At the DFT-PBE level, Al$_3$GaSb$_2$As$_2$ [Cmm2] (ε$_{biax}$ = +2.4% in the (001) plane) (remark: doubtful) shows an electron effective mass m* of 0.13 m0.

At the DFT-PBEsol level, CeOTe [F$\bar{4}$3m] (remark: without LO-TO splitting) shows a highest optical phonon frequency at Γ of 187 cm⁻¹.

At the PET-MAD-S 1.6 (machine-learned potential) level, Ti2NbN3 [Immm] (+2% biaxial strain in the (100) plane, other dimensions held) shows an energy difference ΔE with respect to the unstrained lattice of 14.66 meV per atom and an avg. in-plane stress (+ = tension) of 11.18 GPa.

At the PET-OMat-S (machine-learned potential) level, Cu$_2$NiSn [Amm2] (ε$_{biax}$ = +2% in the (001) plane) shows an energy difference ΔE with respect to the unstrained lattice of 5.942 meV per atom and an avg. in-plane stress (+ = tension) of 3.279 GPa.

According to DFT-PBEsol, murashkoite (FeP) (ε$_{biax}$ = +3% in the (010) plane) has a magnetic moment per atom of 0.0 μB/atom.

At the DFT-PBE level, CsAgO [I4/mmm] (on the lattice of RbAgO) shows a ⟨d$_{NN}$⟩ of 2.357 Å and a Cs-site bond length averaged over the 4 nearest neighbours of 2.965 Å.

According to rev-vdW-DF2, calomel (HgCl) (+2% equibiaxial strain in (100), other strain components zero) has an electron effective mass m* of 0.75 m0.

At the HSE06@PBE level, θ-Al$_2$O$_3$ [C2/m] (+3% equibiaxial strain in (001), other strain components zero) shows a theoretical direct gap E$_g$,dir of 6.119 eV. Experimentally, unstrained Al2O3 (R-3c) has a band gap of 9.0 eV.